Simulation summary

PBEsol predicts that CaIrO6ScSr (space group F-43m) has a calculated density of 6.180 g/cc, a ⟨d_NN⟩ of 2.115 angstrom, a length of lattice vector a of 7.912 angstrom and an average of the 6 shortest interatomic distances from the Ir site of 1.932 angstrom.

r2SCAN predicts that hunchunite (Au2Pb) ((110) plane strained biaxially by +3.6%, remaining dimensions unchanged) has an average in-plane normal stress (+ tensile, − compressive) of 5.710 GPa.

SevenNet-0 (machine-learned potential) gives HfO4W (space group P4/mmm) a mean atomic volume of 10.9 Å³/atom.

rev-vdW-DF2 predicts that Ti4SiC (space group Imma) has a DOS within ~0.4 eV of E_F of 0.834 states/eV per atom.

LDA gives MoSeTe (space group R3m) ((0001) plane strained biaxially by +2.4%, remaining dimensions unchanged) a calculated band gap of 0.54 eV.

PET-MAD-S 1.6 (machine-learned potential) gives AlGaN2 (space group R3m) (+3% isotropic strain within the (0001) plane) a mean atomic volume of 11.5 Å³/atom.

r2SCAN gives BaNb2O6Sr (space group P4/mmm) (under +4.5% shear between [110] and [001]) a ⟨d_NN⟩ of 2.190 angstrom, a d_min(Nb–first shell) of 2.034 angstrom and a maximum first-shell bond length around niobium of 2.036 angstrom.

r2SCAN gives HfNbO8Ti2 (space group Cmm2) (at 10 GPa) a total magnetic moment per atom of 0.09 μ_B/atom.

PBE+D3(BJ) predicts that InS (space group C2/m) has a VRH shear modulus G of 20.45 GPa, an aggregate Young's modulus Y (VRH) of 51.93 GPa and an isotropic Poisson ratio (VRH) of 0.270.

PBEsol predicts that CCdSSi (space group P3m1) has a length of lattice vector a of 3.333 angstrom, a cell parameter along the c axis of 6.408 angstrom, a calculated density of 4.972 g/cc, a ⟨d_NN⟩ of 2.082 angstrom, a d_min(C–first shell) of 1.979 angstrom and a maximum first-shell bond length around carbon of 2.198 angstrom.

PBEsol predicts that InTe (space group I4/mcm) (+1% isotropic strain within the (001) plane) has a length of lattice vector a of 8.416 angstrom, a cell parameter along the c axis of 7.013 angstrom, a calculated density of 6.484 g/cc, a ⟨d_NN⟩ of 2.998 angstrom, a d_min(Te–first shell) of 2.828 angstrom and a maximum first-shell bond length around tellurium of 2.828 angstrom. In the lab, unstrained InTe (I4/mcm) shows a = 8.444, c = 7.136 Å. In the lab, unstrained InTe (tetragonal, I4/mcm) shows a density of 6.29 g/cm³.

PBEsol predicts that CsCl-type RuSi (space group Pm-3m) has a VRH shear modulus G of 122.7 GPa, an aggregate Young's modulus Y (VRH) of 319.7 GPa, a stiffness matrix element C11 of 524.2 GPa, a stiffness matrix element C12 of 142.9 GPa and a stiffness matrix element C44 of 90.67 GPa.

LDA predicts that S3SeTiZr (space group P3m1) (remark: doubtful: it includes the strain energy of another functional's geometry) has an E_f of -1.48 eV/atom.

LDA gives CdO6Sn2Zn (space group R3) an average electron effective mass of 0.15 mₑ.

TPSS predicts that WMo (space group Cmmm) (-0.8% uniaxial strain along [001]) has a DOS within ~0.2 eV of E_F of 0.531 states/eV per atom and an average electron speed at the Fermi level of 7.685 10⁵ m/s.

PBE predicts that wurtzite GaN (space group P63mc) (+1.2% biaxial strain in the (0001) plane) has a length of lattice vector a of 3.258 angstrom, a cell parameter along the c axis of 5.217 angstrom, a calculated density of 5.800 g/cc, a ⟨d_NN⟩ of 1.979 angstrom, a d_min(Ga–first shell) of 1.979 angstrom and a maximum first-shell bond length around gallium of 1.983 angstrom. As measured, unstrained GaN (hexagonal, P63mc) has a = 3.189, c = 5.186 Å and a density of 6.1 g/cm³ (293 K).